When La2Zr2O7 in Cmc21 is calculated with DFT-r2SCAN, the energy of formation is -3.74 eV/atom. In experiments on La2Zr2O7 (Fd-3m), the formation enthalpy is -4102 kJ/mol (powder, 298 K, high-temperature oxide melt drop solution calorimetry).
We ran DFT-r2SCAN on ZrTi2N in C2/m and found that its shear modulus is 79 GPa and its Young's modulus is 201 GPa.
We ran DFT-r2SCAN on LaBi3Ni4O12 in P1 (remark: the magnetic order is undecided) and found that its net moment is 0.20 μB/atom.
When Zr6FeGa2 in P-62m is calculated with DFT-r2SCAN, the bulk modulus is 104 GPa.
When BaCd2O3 in Pmmn is calculated with DFT-HSE06, the volume is 16.0 Å³/atom.
We ran G0W0 from r²SCAN, before the exciton on SrTe2 in Pa-3 and found that its calculated band gap by G0W0, before the exciton is 3.15 eV.
When a (100)-oriented indium(III) sulfide surface in Cc is calculated with DFT-r2SCAN (remark: perhaps lowered by a distortion), the surface energy is 0.43 J/m2.
When Ca3AsP2 in P-62m is calculated with DFT-r2SCAN, the energy of formation is -1.27 eV/atom.
We ran r²SCAN+rVV10 on K2Te in Fm-3m and found that its shear modulus is 7 GPa and its Young's modulus is 18 GPa.
We ran DFT-r2SCAN on a (001)-oriented Ag2MgGeS4 surface in P-42m and found that its ionization energy is 5.22 eV.
When Cs2Pd3 in R-3m is calculated with DFT-r2SCAN, the volume is 33.7 Å³/atom.
When Zr8N5 in P-4m2 is calculated with the RPA on formation and cohesion (on r²SCAN's orbitals) (remark: from hcp Zr), the formation energy by the RPA is -1.44 eV per atom.